Simulation summary

formula; space group; theory; remark; result; experiment
Sc3Sn intermetallic; Pm-3m; r2SCAN; -; "largest local moment 0.65 Bohr magnetons; spontaneous magnetization 0.34 T; absolute DOS spin polarization at EF 55 %; lowest energy among non-FM spin configurations, referenced to FM 43 meV per magnetic atom"; -
cesium thallium copper fluoride (CsTl2CuF5); P4/mbm; r2SCAN; the magnetic order is undecided; "largest local moment 0.76 Bohr magnetons; spontaneous magnetization 0.07 T; lowest energy among non-FM spin configurations, referenced to FM 0.0 meV per magnetic atom"; -
Cs2Cu3HfF12; R-3m; r2SCAN; the magnetic order is undecided; "largest local moment 0.76 Bohr magnetons; spontaneous magnetization 0.04 T; lowest energy among non-FM spin configurations, referenced to FM -34 meV per magnetic atom"; -
cesium chromium fluoride (CsCr2F6); Imma; HSE06; -; "largest local moment 3.14 Bohr magnetons; spontaneous magnetization 0.55 T; lowest energy among non-FM spin configurations, referenced to FM 0.0 meV per magnetic atom"; -
yttrium chromium phosphide (YCr4P2); P42/mnm; r2SCAN; -; "largest local moment 2.76 Bohr magnetons; spontaneous magnetization 0.00 T; absolute DOS spin polarization at EF 0.0 %; lowest energy among non-FM spin configurations, referenced to FM -314 meV per magnetic atom"; -
KFeO2 (potassium monoferrite); C2/c; r2SCAN+U; -; "largest local moment 3.67 Bohr magnetons; spontaneous magnetization 0.00 T; lowest energy among non-FM spin configurations, referenced to FM -109.2 meV per magnetic atom"; KFeO2 (Pbca): ordered moment = 3.91 μB (for Fe, neutron powder diffraction)
Fe2Ni3O9Te; P63cm; r2SCAN; -; "largest local moment 3.86 Bohr magnetons; spontaneous magnetization 0.30 T; lowest energy among non-FM spin configurations, referenced to FM -94 meV per magnetic atom"; -
chromium titanium fluoride (CrTiF6); P-1; r2SCAN+U; -; "largest local moment 2.43 Bohr magnetons; spontaneous magnetization 0.00 T; lowest energy among non-FM spin configurations, referenced to FM -2 meV per magnetic atom"; -